DFT results

Ta3WSi4C8 (I-4m2) by PET-OMAD-S (machine-learned potential) => GH 70.50 GPa, E_Hill 190.2 GPa, C11 337.7 GPa, C12 114.3 GPa, C13 165.8 GPa, C33 325.3 GPa
CsPbBrCl2 perovskite (P4/mmm, No. 123) by PET-OMat-S (machine-learned potential) => GH 8.80 GPa, E_Hill 23.09 GPa, C11 47.85 GPa, C12 8.19 GPa, C13 7.01 GPa, C33 44.67 GPa
monoclinic ordered YSc0.5In0.5N2 (P2/m, No. 10) by PET-MAD-S 1.6 (machine-learned potential) => GH 106.8 GPa, E_Hill 264.4 GPa, νH 0.238, longitudinal wave velocity of the polycrystalline aggregate 7.115 km s⁻¹, vt (polycrystal) 4.170 km s⁻¹, Debye temperature from elastic constants 580.8 K
cubic Mn6GaCuN2 (Fm-3m, No. 225) by PET-OMat-S (machine-learned potential) => GH 62.15 GPa, E_Hill 161.0 GPa, C11 229.9 GPa, C12 81.81 GPa, C44 55.28 GPa
monoclinic Hf6C5 (C2/m, No. 12) by PET-OMat-S (machine-learned potential) => GH 150.6 GPa, E_Hill 362.8 GPa, νH 0.204, longitudinal wave velocity of the polycrystalline aggregate 5.704 km s⁻¹, vt (polycrystal) 3.478 km s⁻¹, Debye temperature from elastic constants 477.9 K
cubic ordered Zn2Sn0.5Si0.5O4 (F-43m, No. 216) by SevenNet-l3i5 (machine-learned potential) => GH 38.85 GPa, E_Hill 107.5 GPa, C11 181.4 GPa, C12 140.7 GPa, C44 59.79 GPa, νH 0.384
orthorhombic ordered Ta0.5Nb0.5Mo (Pmmm, No. 47) by PET-OMat-S (machine-learned potential) => GH 59.03 GPa, E_Hill 162.3 GPa, νH 0.375, longitudinal wave velocity of the polycrystalline aggregate 5.079 km s⁻¹, vt (polycrystal) 2.272 km s⁻¹, Debye temperature from elastic constants 297.3 K
trigonal NbTi2W3N6 (P3m1, No. 156) by PET-OMAD-S (machine-learned potential) => GH 196.4 GPa, E_Hill 490.6 GPa, C11 532.6 GPa, C12 197.4 GPa, C13 207.0 GPa, C33 662.2 GPa
cubic ordered AlSb0.75P0.25 (P-43m, No. 215) by r2SCAN+D3(BJ) => GH 36.39 GPa, E_Hill 91.91 GPa, C11 98.35 GPa, C12 47.65 GPa, C44 46.37 GPa
rhombohedral ordered In0.8Ga0.2P0.4As0.6 (R3m, No. 160) by PET-MAD-S 1.6 (machine-learned potential) => GH 29.07 GPa, E_Hill 75.21 GPa, C11 104.6 GPa, C12 41.05 GPa, C13 34.36 GPa, C33 118.0 GPa
hexagonal Al2NP (P-6m2, No. 187) by rVV10 => GH 17.45 GPa, E_Hill 47.83 GPa, C11 195.7 GPa, C12 169.7 GPa, C13 22.13 GPa, C33 28.93 GPa
Zn4InScO7 (P63/mmc) by SevenNet-l3i5 (machine-learned potential) => GH 46.89 GPa, E_Hill 126.1 GPa, C11 208.9 GPa, C12 126.0 GPa, C13 83.56 GPa, C33 218.4 GPa
trigonal ordered CuAl0.5Ga0.5O2 (P-3m1, No. 164) by GGA-PBEsol => GH 70.62 GPa, E_Hill 186.6 GPa, C11 267.9 GPa, C12 82.57 GPa, C13 102.5 GPa
diamond cubic Sn by MACE-MPA-0 (machine-learned potential) => GH 10.71 GPa, E_Hill 29.25 GPa, C11 48.07 GPa, C12 30.21 GPa, C44 12.10 GPa, νH 0.365 [experiment: C11 = 69 GPa (semiconducting form), C12 = 29.3 GPa (semiconducting form), C44 = 32 GPa (inelastic neutron scattering data); Sn (I41/amd): shear modulus = 20 GPa, Poisson's ratio = 0.33 (293 K, annealed); Sn (β, I41/amd): Young's modulus = 54 GPa]
hexagonal ordered ScGa0.5Al0.5O3 (P-6m2, No. 187) by SevenNet-0 (machine-learned potential) => GH 85.88 GPa, E_Hill 222.6 GPa, C11 280.9 GPa, C12 138.8 GPa, C13 130.3 GPa, C33 276.4 GPa
rhombohedral PbSi5N8 (R-3m, No. 166), lattice parameters set to GeSi5N8 values by PET-OMat-S (machine-learned potential) => GH 212.1 GPa, E_Hill 530.5 GPa, C11 643.9 GPa, C12 196.9 GPa, C13 195.6 GPa, C33 728.8 GPa
cubic K2NaWF6 (Fm-3m, No. 225) by PET-OMat-S (machine-learned potential) => GH 19.34 GPa, E_Hill 49.71 GPa, C11 82.03 GPa, C12 16.86 GPa, C44 13.44 GPa
cubic Pd2Si (Fm-3m, No. 225) by PET-OMat-S (machine-learned potential) => GH 34.99 GPa, E_Hill 97.71 GPa, C11 194.7 GPa, C12 137.9 GPa, C44 40.24 GPa, νH 0.396
Si-XII by PET-OMAD-S (machine-learned potential) => GH 40.96 GPa, E_Hill 105.4 GPa, C11 157.2 GPa, C12 56.09 GPa, C13 37.38 GPa, C33 166.0 GPa [experiment: Si (Fd-3m): shear modulus = 65.97 GPa (298 K); Si (phase not stated): Young's modulus = 164 GPa (polycrystal, indentation modulus, as-grown fluidized-bed granules, nanoindentation)]
wurtzite CdTe (P63mc) by GGA-PBEsol => GH 14.12 GPa, E_Hill 38.08 GPa, C11 61.88 GPa, C12 34.69 GPa, C13 28.17 GPa [experiment: CdTe (F-43m): shear modulus = 14.2 GPa, Young's modulus = 37.3 GPa]
orthorhombic ordered Sn0.5Si0.5O2 (Cmmm, No. 65) by rigid-ion Morse (force field) => GH 118.3 GPa, E_Hill 308.1 GPa, νH 0.302, longitudinal wave velocity of the polycrystalline aggregate 8.488 km s⁻¹, vt (polycrystal) 4.521 km s⁻¹, Debye temperature from elastic constants 696.2 K
trigonal Al3P2As (P3m1, No. 156) by LDA => GH 47.06 GPa, E_Hill 118.9 GPa, C11 155.6 GPa, C12 52.60 GPa, C13 42.85 GPa
trigonal ScInGaN3 (P-3m1, No. 164) by PET-OMAD-S (machine-learned potential) => GH 102.7 GPa, E_Hill 260.9 GPa, C11 356.9 GPa, C12 132.2 GPa, C13 86.62 GPa, C33 379.5 GPa
trigonal ZrSSe (P3m1, No. 156) by rev-vdW-DF2 => GH 24.34 GPa, E_Hill 59.41 GPa, C11 120.6 GPa, C12 25.20 GPa, C13 9.15 GPa
hexagonal LiI (P6_3mc, No. 186) by GGA-PBE => GH 5.27 GPa, E_Hill 14.11 GPa, C11 22.03 GPa, C12 11.82 GPa, C13 10.02 GPa [experiment: LiI (NaCl structure, Fm-3m): Young's modulus = 27.45 GPa (polycrystal, 298 K, Voigt-Reuss-Hill average of single-crystal constants, from single-crystal elastic constants); LiI (rock salt, Fm-3m): shear modulus = 10.89 GPa (single crystal, 295 K, Hill average of single-crystal constants, ultrasonic pulse)]
tetragonal Cd3S2Se (I-4m2, No. 119) by Stillinger-Weber (force field) => GH 37.69 GPa, E_Hill 93.06 GPa, C11 111.3 GPa, C12 26.46 GPa, C13 37.52 GPa, C33 100.4 GPa
hexagonal Ti3Pt3GeSi2 (P-6, No. 174) by MACE-MPA-0 (machine-learned potential) => GH 67.14 GPa, E_Hill 177.1 GPa, C11 239.8 GPa, C12 104.3 GPa, C13 142.2 GPa, C33 212.9 GPa
β-Sn3N4 by PET-MAD-S 1.6 (machine-learned potential) => GH 33.55 GPa, E_Hill 91.79 GPa, C11 149.9 GPa, C12 106.5 GPa, C13 71.02 GPa, C33 257.4 GPa [experiment: Sn3N4 (γ, spinel, Fd-3m): shear modulus = 64 GPa (nanoindentation)]
NbN (I41md) by GGA-PBEsol => GH 250.0 GPa, E_Hill 602.1 GPa, C11 733.2 GPa, C12 158.4 GPa, C13 154.6 GPa [experiment: NbN (hexagonal epsilon-NbN, P63/mmc): shear modulus = 200.5 GPa (ceramic, 300 K, ultrasonic interferometry); NbN (ε, hexagonal, P63/mmc): Young's modulus = 480 GPa]
Si3Ge5 (P-43m) by MACE-MPA-0 (machine-learned potential) => GH 43.35 GPa, E_Hill 109.3 GPa, C11 117.2 GPa, C12 55.80 GPa, C44 54.63 GPa, νH 0.261
hexagonal Hf7Nb2 (P-6m2, No. 187) by PET-MAD-S 1.6 (machine-learned potential) => GH 54.01 GPa, E_Hill 138.2 GPa, C11 198.6 GPa, C12 79.67 GPa, C13 44.14 GPa, C33 207.9 GPa
zinc-blende InP (F-43m) by PBE+D3(BJ) => GH 31.78 GPa, E_Hill 82.15 GPa, C11 92.95 GPa, C12 52.45 GPa, C44 42.99 GPa [experiment: shear modulus = 34 GPa, Young's modulus = 89 GPa, C11 = 102.2 GPa (zinc-blende, single crystal, 298 K, average of three measurements, ultrasound velocity), C12 = 57.3 GPa (zinc blende, 300 K), C44 = 46 GPa (single crystal, 298 K)]